First-principles data

With HSE06, we obtain for PbNiC<sub>2</sub>O<sub>6</sub> (R-3m, rhombohedral) (remark: doubtful: two programs disagree under PBEsol) a calculated band gap of 4.4 eV.
With r2SCAN0, we obtain for FeGe<sub>2</sub>C<sub>6</sub>P<sub>6</sub> (P-3, trigonal) (with the lattice vectors of FePb<sub>2</sub>C<sub>6</sub>P<sub>6</sub>) a calculated band gap of 2.1 eV.
Calculations on Y<sub>3</sub>GaO<sub>6</sub> (Cmc2<sub>1</sub>, orthorhombic) with mBJ yield a calculated band gap of 5.9 eV. When it is measured, the band gap is 5.49 eV (powder, UV-visible absorption).
Calculations on BaV<sub>3</sub>O<sub>8</sub> (C2/m, monoclinic) (with the lattice vectors of CaV<sub>3</sub>O<sub>8</sub>) with PBEsol yield a calculated band gap of 0.0 eV.
With r2SCAN, we obtain for Ti<sub>2</sub>WAl<sub>2</sub> (C2/m, monoclinic) (P = 10 GPa) a calculated band gap of 0.0 eV.
With HSE12, we obtain for Ca<sub>2</sub>CrO<sub>3</sub>I (P4/nmm, tetragonal) (with the lattice vectors of Ca<sub>2</sub>CrO<sub>3</sub>Br) a calculated band gap of 4.3 eV.
Calculations on C<sub>16</sub>H<sub>6</sub>N<sub>4</sub>O<sub>4</sub> (P2<sub>1</sub>, monoclinic) (P = 6 GPa) with r2SCAN+rVV10 yield a calculated band gap of 1.1 eV.
With LDA, we obtain for CI<sub>3</sub>F (Pnma, orthorhombic) (P = 1.5 GPa) a calculated band gap of 1.7 eV.